Benchmark for claudetite II (As2O3) (P21/c)

Highest zone-center phonon (calculated without LO-TO splitting). Calculations give 850 cm⁻¹ with DFT-r2SCAN, 828 cm⁻¹ with r²SCAN+rVV10 and 862 cm⁻¹ with HSE06+D3. Experiment gives 814 cm⁻¹ (Raman).

Formation energy. Calculations give -1.275 eV/atom with r²SCAN+D4, -1.354 eV/atom with r²SCAN+U, -1.188 eV/atom with HSE06+D3, -1.292 eV/atom with r²SCAN+rVV10 and -1.265 eV/atom with DFT-r2SCAN. In the lab it is -313 kcal/mol for As4O6, or -1.36 eV/atom (formation enthalpy, monoclinic, 298 K) and -654.7 kJ/mol, or -1.357 eV/atom (formation enthalpy, 298.15 K, critical compilation of thermochemical measurements).

Bulk modulus. Calculations give 15 GPa with DFT-r2SCAN, 15 GPa with r²SCAN+U and 21 GPa with r²SCAN+rVV10. Measurements give 21 GPa (synchrotron powder diffraction in helium to 30 GPa).

Density. Calculations give 4.13 g/cm³ with HSE06+D3, 4.11 g/cm³ with r²SCAN+rVV10, 4.03 g/cm³ with r²SCAN+U, 3.92 g/cm³ with r²SCAN+D4 and 4.03 g/cm³ with DFT-r2SCAN. Experiment gives 4020 kg/m³, or 4.02 g/cm³ (monoclinic (claudetite II)).

Volume. Calculations give 16.77 Å³/atom with r²SCAN+D4, 16.3 Å³/atom with DFT-r2SCAN, 15.99 Å³/atom with r²SCAN+rVV10, 15.89 Å³/atom with HSE06+D3 and 16.3 Å³/atom with r²SCAN+U. Measurements give 15.74 Å³/atom (diffraction), 15.30 Å³/atom (diffraction), 15.41 Å³/atom (diffraction) and 16.56 Å³/atom (diffraction).

Cohesive energy. Calculations give 4.12 eV/atom with DFT-r2SCAN and 4.23 eV/atom with r²SCAN+rVV10. Experiment gives 4.1007 eV per atom (claudetite, 0 K).